Simulation summary

DFT-PBEsol run on rhombohedral ZnCdMg2S4 in R3m, rhombohedral finished: theoretical maximum gap around the Fermi energy = 1.871 eV, theoretical electronic gap between occupied and empty levels = 1.871 eV
r²SCAN+rVV10 run on W4SSe7 in P3m1 finished: theoretical maximum gap around the Fermi energy = 0.861 eV, theoretical electronic gap between occupied and empty levels = 0.861 eV
DFT-r2SCAN run on tetragonal Ge2SiN4 in I-42d, tetragonal, vanadium on the Si site, substitution level 1/4 finished: theoretical maximum gap around the Fermi energy = 1.256 eV, theoretical electronic gap between occupied and empty levels = 0.891 eV
LAK run on hexagonal Sc2O2S in P6_3/mmc, hexagonal, S_i×, 30 atoms per supercell finished: theoretical maximum gap around the Fermi energy = 1.267 eV, theoretical electronic gap between occupied and empty levels = 1.267 eV
DFT-PBE run on trigonal Zn5HgS3Se3 in P3m1, trigonal, P_S (next to 3 Hg and 1 Zn), substitution level 1/9 finished: theoretical maximum gap around the Fermi energy = 0.645 eV, theoretical electronic gap between occupied and empty levels = 0.000 eV
HSEsol run on InTe in P63/mmc, P substituting for Te, 1 in 16 finished: theoretical maximum gap around the Fermi energy = 0.606 eV, theoretical electronic gap between occupied and empty levels = 0.000 eV [measured: InTe (P63/mmc): band gap 1.8 eV (film, 2 layers, scanning tunnelling spectroscopy)]
vdW-DF-cx run on RbSn2P3O12 in R-3, Bi substituting for Sn (site 2 of 2), 1 in 4 finished: theoretical maximum gap around the Fermi energy = 2.397 eV, theoretical electronic gap between occupied and empty levels = 0.241 eV
DFT (LDA) run on monoclinic SnGe4Se2Te3 in Cm, monoclinic finished: theoretical maximum gap around the Fermi energy = 0.283 eV, theoretical electronic gap between occupied and empty levels = 0.283 eV